According to HSE12s, the (110) surface of wolframite-type ScNbO4 (P2/c) (11.0 Å film) has a calculated direct gap E_g,dir of 4.634 eV. Experimentally, bulk ScNbO4 (monoclinic wolframite-type, P2/c) has a band gap of 4.8 eV (powder, UV-vis diffuse reflectance).
According to HISS, the (11-20) surface of rhombohedral BeSe4Zn3 (#160) (slab thickness = 5.8 Å) has a calculated direct gap E_g,dir of 3.570 eV.
At the PBEsol level, a (11-20)-oriented film of PbSnTe2 (thickness ≈ 9 Å, indexed as {110} in the underlying cubic cell, S substituted for the outermost Te) shows a calculated direct gap E_g,dir of 0.893 eV.
At the HSE12 level, the (010) surface of orthorhombic BaClHO (#62) (slab thickness = 7.1 Å) shows a calculated direct gap E_g,dir of 5.880 eV.